[r2SCAN] CdAlS2Cl in P2/m: hole mass (harmonic mean over directions) = 0.879 m_e
[PBE] monoclinic indium gallium oxide (InGaO3) in Cm, -1.6% [001] uniaxial strain: hole mass (harmonic mean over directions) = 1.905 m_e
[PBEsol] monoclinic Mn3SSe2 in C2/m, (010) in-plane biaxial strain of +4.5%: longest distance from S to its first shell of neighbours = 2.722 Å, strain normal to the (010) plane = -3.055 %
[PBE] GaAlNAs in P3m1: density of states within about 0.2 eV of the Fermi level = 0.136 states/eV per atom, mean Fermi velocity = 3.875 10⁵ m/s
[PBE] trigonal indium gallium aluminum nitride (InGaAlN3) in P3m1: electron effective mass = 0.12 m_e
[rVV10] orthorhombic C in Fmmm (remark: without LO-TO splitting): highest zone-center phonon = 1543 cm-1 [expt.: C (Fmmm): highest zone-centre phonon = 1584 cm⁻¹ (nanostructure, Raman)]
[HSE06] HfS2, sheet: electron affinity = 4.88 eV
[SevenNet-l3i5 (machine-learned potential)] rhombohedral AsBiIn4P2 in R3m: bulk modulus = 43 GPa